hexagonal SnTi4SiC2 (P-6m2) (-1% [11-20] uniaxial strain) was studied in HSE, where its N(E) within ~0.2 eV of EF equals 0.310 states/eV per atom, its E(ε) − E(0) equals 1.334 meV atom⁻¹ and its σ (uniaxial, tension positive) equals -3.051 GPa.

Cs2ZrI3Cl3 (Fmm2) was studied in GGA-PBEsol, where its calculated direct band gap equals 1.798 eV.

hexagonal MoTiS4 (P-6m2) (+1% isotropic strain within the (0001) plane) was studied in r²SCAN, where its N(E) within ~0.2 eV of EF equals 0.311 states/eV per atom.

Within WC, trigonal CdLiLaAs2 (P3m1) (+0.75% isotropic strain within the (0001) plane) is found to have a hole effective mass (harmonic mean over directions) of 0.226 m0.

Within GGA-PBEsol, tetragonal AlVTi (I4mm) is found to have a cell volume per atom of 15.0 A^3/atom.

Within r²SCAN, Pd2Si (P63/mmc) is found to have a N(E) within ~0.2 eV of EF of 0.420 states/eV per atom.

C20H17N3O3 (P1) (at 1 GPa) was studied in r2SCAN+D3(BJ), where its cell volume per atom equals 8.8 A^3/atom. Measurements on C20H17N3O3 (P1) at ambient pressure find a volume of 10.45 Å³/atom (293 K, diffraction).

tetragonal NiSmSi (I41md) was studied in GGA-PBEsol, where its cell volume per atom equals 18.5 A^3/atom.